First-principles data

GaSi3C3N [Pm] by Boltzmann equation in the hybrid HSE06 => relative weight of the Wigner coherence term in κ_lat at 300 K (BTE with the HSE06 hybrid functional) 0.04 %, lattice thermal conductivity anisotropy ratio κ_max/κ_min at 300 K (BTE, HSE06) 1.34, HSE06 Boltzmann-transport lattice thermal conductivity κ_l along the poorest-conducting direction at 300 K 149.43 W/mK, HSE06-BTE average phonon linewidth normalized by frequency at 300 K 0.22 %, κ_l,avg (HSE06, T = 300 K) 169.3 W/mK
Mg5SeS4 [I4/mmm] by Boltzmann equation in the hybrid HSE06 => relative weight of the Wigner coherence term in κ_lat at 300 K (BTE with the HSE06 hybrid functional) 6.69 %, lattice thermal conductivity anisotropy ratio κ_max/κ_min at 300 K (BTE, HSE06) 1.48, HSE06 Boltzmann-transport lattice thermal conductivity κ_l along the poorest-conducting direction at 300 K 5.34 W/mK, HSE06-BTE average phonon linewidth normalized by frequency at 300 K 2.37 %, κ_l,avg (HSE06, T = 300 K) 7 W/mK
α-Al2O3 [R-3c] by Boltzmann equation in the hybrid HSE06 => relative weight of the Wigner coherence term in κ_lat at 300 K (BTE with the HSE06 hybrid functional) 1.73 %, lattice thermal conductivity anisotropy ratio κ_max/κ_min at 300 K (BTE, HSE06) 1.10, HSE06 Boltzmann-transport lattice thermal conductivity κ_l along the poorest-conducting direction at 300 K 34.53 W/mK, HSE06 average phonon linewidth-to-frequency ratio at 300 K 0.7 %, κ_l,avg (HSE06, T = 300 K) 35.72 W/mK; vs lab value: thermal conductivity 0.29 W/(cm K), or 29 W/(m K) (ceramic, sintered)
erbium tantalate [C2/c] by Boltzmann equation in the hybrid HSE06 => relative weight of the Wigner coherence term in κ_lat at 300 K (BTE with the HSE06 hybrid functional) 6.82 %, lattice thermal conductivity anisotropy ratio κ_max/κ_min at 300 K (BTE, HSE06) 1.62, HSE06 Boltzmann-transport lattice thermal conductivity κ_l along the poorest-conducting direction at 300 K 4.26 W/mK, HSE06-BTE average phonon linewidth normalized by frequency at 300 K 2.20 %, κ_l,avg (HSE06, T = 300 K) 5.76 W/mK
CuZn3InS5 [P1] by Boltzmann equation in the hybrid HSE06 => relative weight of the Wigner coherence term in κ_lat at 300 K (BTE with the HSE06 hybrid functional) 1.94 %, lattice thermal conductivity anisotropy ratio κ_max/κ_min at 300 K (BTE, HSE06) 1.16, HSE06 Boltzmann-transport lattice thermal conductivity κ_l along the poorest-conducting direction at 300 K 10.79 W/mK, HSE06 average phonon linewidth-to-frequency ratio at 300 K 2.3 %, average lattice thermal conductivity at 300 K from the Boltzmann transport equation (HSE06) 11.51 W/mK
AuLaO2 [R-3m] by Boltzmann equation in the hybrid HSE06 => relative weight of the Wigner coherence term in κ_lat at 300 K (BTE with the HSE06 hybrid functional) 1.25 %, lattice thermal conductivity anisotropy ratio κ_max/κ_min at 300 K (BTE, HSE06) 1.44, HSE06 Boltzmann-transport lattice thermal conductivity κ_l along the poorest-conducting direction at 300 K 8.02 W/mK, HSE06 average phonon linewidth-to-frequency ratio at 300 K 2.8 %, κ_l,avg (HSE06, T = 300 K) 9.21 W/mK
CrP2O7 [P21] by Boltzmann equation in the hybrid HSE06 => relative weight of the Wigner coherence term in κ_lat at 300 K (BTE with the HSE06 hybrid functional) 7.02 %, HSE06-BTE average phonon linewidth normalized by frequency at 300 K 1.49 %
antifluorite Mg2Ge [Fm-3m] by Boltzmann equation in the hybrid HSE06 => relative weight of the Wigner coherence term in κ_lat at 300 K (BTE with the HSE06 hybrid functional) 2.14 %, lattice thermal conductivity anisotropy ratio κ_max/κ_min at 300 K (BTE, HSE06) 1.00, HSE06 Boltzmann-transport lattice thermal conductivity κ_l along the poorest-conducting direction at 300 K 9.49 W/mK, HSE06 average phonon linewidth-to-frequency ratio at 300 K 1.2 %, κ_l,avg (HSE06, T = 300 K) 9.49 W/mK; vs lab value: thermal conductivity 9.3 W/(m K) (300 K)